{"compound": "V3NiC3", "space_group": "Cmcm", "method": "DFT-PBE", "largest local magnetic moment (spin contribution) [μ_B]": 0.000}
{"compound": "HfNbSi2O8", "space_group": "P2", "system": "-1.2% axial strain in the [100] direction", "method": "DFT-PBE", "remark": "doubtful: the average over energy may be far from the value at the Fermi level itself, and can even change the other way", "density of states within about 0.4 eV of the Fermi energy [states/eV per atom]": 0.309}
{"compound": "calcite lutetium orthoborate", "space_group": "R-3c", "system": "biaxially strained by +2% in the (0001) plane", "method": "DFT-PBEsol", "computed band gap E_g [eV]": 4.99}
{"compound": "CuPt-type In0.5Ga0.5P", "system": "biaxially strained by +1.5% in the (0001) plane", "method": "DFT-PBEsol", "volume [Å3/atom]": 23.2}
{"compound": "Ga4TeSe2S", "space_group": "P3m1", "method": "PET-MAD-S 1.6+D3(BJ) (machine-learned potential)", "softest optical mode frequency at q = 0 (negative if unstable) [1/cm]": 19.13}
{"compound": "SnZn3O4", "space_group": "Cm", "method": "DFT-PBE", "remark": "doubtful: it includes the strain energy of another functional's geometry", "formation energy from the elements [eV atom⁻¹]": -1.19}
{"compound": "NiAs-type molybdenum mononitride", "system": "-4.5% axial strain in the [0001] direction", "method": "PET-OMAD-S (machine-learned potential)", "volume [Å3/atom]": 9.6, "experiment": "unstrained MoN (P63mc): volume 10.01 Å³/atom (diffraction)"}
{"compound": "Hf3TiC4", "space_group": "Cmmm", "system": "+3% shear strain between [010] and [100]", "method": "DFT-PBE", "average nearest-neighbor distance [Å]": 2.272, "minimum first-shell distance around Hf [Å]": 2.287, "largest Hf–ligand distance in the first coordination shell [Å]": 2.324}
{"compound": "IrCuAl", "space_group": "P3m1", "method": "DFT-r2SCAN", "density of states within about 0.2 eV of the Fermi energy [states/eV per atom]": 0.406, "Fermi-surface average of v_F [10⁵ m/s]": 6.020}
{"compound": "HfGeSi2O8", "space_group": "Immm", "method": "DFT-r2SCAN", "conduction-band effective mass [m_0]": 0.39}
{"compound": "ordered Ge0.2Si0.8", "space_group": "R3m", "system": "biaxially strained by +2% in the (10-10) plane", "method": "Tersoff (force field)", "volume [Å3/atom]": 21.1}
{"compound": "Na2AgMnF6", "space_group": "Fm-3m", "method": "DFT-PBEsol", "mass density [g/cc]": 3.622, "average nearest-neighbor distance [Å]": 2.172, "unit-cell parameter a [Å]": 8.396, "mean distance between the sodium site and the 12 closest atoms [Å]": 2.973}